Crystal	Space group	Case	observed	Theory	Remark	Result
Tl2Cd13Te16	P-4m2	(001) surface	-	r²SCAN+rVV10	may be polar	E_surf 0.4 J/m²
O18 Ru5 Sr6	R-3	-	-	r²SCAN	-	crystallographic density D_x 6.05 g/cc; decomposition energy (negative if stable) 3 meV atom⁻¹; cohesive energy E_c 5.30 eV/atom; density of states at the Fermi level 0.10 per eV per atom
Na1 O3 Ti2	P-3m1	-	-	r²SCAN	-	G-modulus 86 GPa; Young's modulus of elasticity 214 GPa
Fe1 Ni2 O4(310) surface	Fd-3m	-	-	r²SCAN	-	ΔE_ads of undissociated H2 at the r²SCAN level -0.33 eV
O24 Ti9 W2	C2	-	-	r²SCAN+rVV10	-	incompressibility 129 GPa
4H-GaSb	P63mc	-	GaSb (4-coordinated, F-43m): bulk modulus 56.1 GPa	r²SCAN	-	incompressibility 53 GPa
In1 O4 P1	Pnma	-	In1 O4 P1 (orthorhombic, Cmcm): band gap 4.5 eV	HSE	-	computed electronic band gap 5.2 eV
Ni6 Pt5 Ru1	P4/mmm	-	-	r²SCAN	-	incompressibility 243 GPa
Ba1 Gd2 Lu2 N1 O7 Rb3	Cm	-	-	r²SCAN+rVV10	-	incompressibility 97 GPa
As7 Cu4 K1 O32 S1 Sr7	Pm	-	-	r²SCAN+U	-	ΔE_f -2.1 eV/atom
In3 Pd2 Tm3(11-21) surface	P-62m	-	-	the study of adsorption in HSE06+D4 (starting from r²SCAN's structures)	on one of two sides that nearly tie	ΔE_ads of H (HSE06-D4) -0.78 eV; adsorption energy E_ads of CO calculated using HSE06 with the D4 dispersion correction -1.24 eV; HSE06-D4 adsorption energy of H relative to that of CO 0.46 eV
Hf3 N2 Zr1	C2/m	neutral nitrogen vacancy, under nitrogen-rich conditions	-	r²SCAN	-	formation enthalpy 4.1 eV
Nd1 O1 P1 Zn1	P4/nmm	-	Nd1 O1 P1 Zn1 (trigonal rhombohedral bilayer triangular lattice, R-3m): saturation moment per atom 0.42 μB (single crystal, in a saturating field, magnetization)	r²SCAN	4f moments left out	net magnetic moment μ 0.0 Bohr magnetons per atom
LaThNiN	Cmcm	(101) surface, no spin	-	LDA	-	E_surf 1.2 J/m²
B4 O8 Th1	C2/m	-	-	HSE	-	volume 9 Å3/atom
O2 Sn1 V1	R-3m	-	-	r²SCAN	-	equilibrium crystal shape (ECS) elongation 1; flatness of the crystal's equilibrium form 1.55; dominant facet family's share of the equilibrium crystal shape (ECS) area 37 %; average surface energy of the equilibrium crystal shape 0.54 J/m²; energy of formation of a 5 nm nanocrystal -1.820 eV/atom; sphericity of the Wulff shape 0.88